r2SCAN meta-GGA gives ZnAlF5 (#15) a computed band gap of 6.23 eV. HSE06 hybrid DFT predicts that NaAmIrH6 (#216) has a computed band gap of 1.22 eV. HSE06 hybrid DFT predicts that Rb2NbI4Cl2 (#12) has a computed band gap of 1.69 eV. r2SCAN meta-GGA predicts that SrFeRhAs2 (#119) has a computed band gap of 0.00 eV. HSE06 hybrid DFT gives K4ThSe4 (C2/m) a computed band gap of 2.71 eV. HSE06 hybrid DFT predicts that U3Rh3Sb4 (#220) has a computed band gap of 0.00 eV. In experiments on U3Rh3Sb4 (I-43d), the band gap is 0 eV (metallic, no gap). r2SCAN+rVV10 gives CuSbS3 (#148) a computed band gap of 0.29 eV. GW (G₀W₀@r2SCAN) predicts that Mg2Si2AsP3 (C2) has a computed band gap of 2.28 eV. HSE06 hybrid DFT predicts that Cs3FeO4 (Imm2) has a computed band gap of 2.30 eV. HSE06 hybrid DFT gives C12H17ClN3O6 (#43) a computed band gap of 2.13 eV. HSE06 hybrid DFT gives BaBS3 (#1) a computed band gap of 3.29 eV. r2SCAN meta-GGA predicts that Ga9As8N (P31m) has a computed band gap of 0.00 eV.